Computed values

Compound; Space group; Case; measured; Method; Remark; Result
Al2NiPt; Pmn21, no. 31; -1.5% uniaxial strain parallel to [010]; -; DFT (PBE); -; V/N 14.0 Å³ per atom
Ti2ZrMoSi4; C2/m; -; -; LDA (VWN); -; density of states within about 0.2 eV of the Fermi energy 0.569 states/eV per atom
WTiN2; P3m1, no. 156; -; -; DFT (LDA); -; density of states within about 0.4 eV of the Fermi energy 0.372 states/eV per atom
cubic Ni4N; -; -; -; DFT (PBE); -; "density of states within about 0.2 eV of the Fermi energy 1.587 states/eV per atom; spin polarization near the Fermi level -51.67 %; G_VRH 62.93 GPa; Young's modulus (Voigt–Reuss–Hill average) 171.2 GPa; C11 353.7 GPa; C12 129.9 GPa"
ordered Zn0.75Hg0.25Te; P63mc, no. 186; -; -; Stillinger-Weber (force field); -; bulk modulus K 51 GPa
MgCaTe2; P3m1, no. 156; under biaxial strain of +3.6% in the (0001) plane, other dimensions fixed; -; PBE0@PBE; -; calculated direct gap Eg,dir 3.454 eV
Sr2ZnTeO6; C2/m; -; band gap 4.14 eV (powder, 298 K, diffuse reflectance); DFT (PBEsol); -; calculated direct gap Eg,dir 1.678 eV
BiCuOTe; P4/nmm, no. 129; -0.5% (001) biaxial strain; -; MS2; doubtful; density of states within about 0.2 eV of the Fermi energy 0.077 states/eV per atom
NiAs-type TiAs; -; +1.6% (0001) biaxial strain; -; MS2; -; "density of states within about 0.2 eV of the Fermi energy 0.739 states/eV per atom; mean Fermi velocity ⟨vF⟩ 3.161 10⁵ m/s; E(ε) − E(0) 4.009 meV/atom; average in-plane stress (tensile positive) 2.270 GPa"
GaFeMnAs; P21, no. 4; +1.5% (010) biaxial strain; -; DFT (LDA); -; magnetization M 0.78 Bohr magnetons per atom
Cr3O; P-31c, no. 163; -; -; CHGNet 0.3.0 (machine-learned potential); -; V/N 10.0 Å³ per atom
SbVSe4; P-6m2, no. 187; -; -; r²SCAN+rVV10; doubtful; N(EF) 0.334 states/eV per atom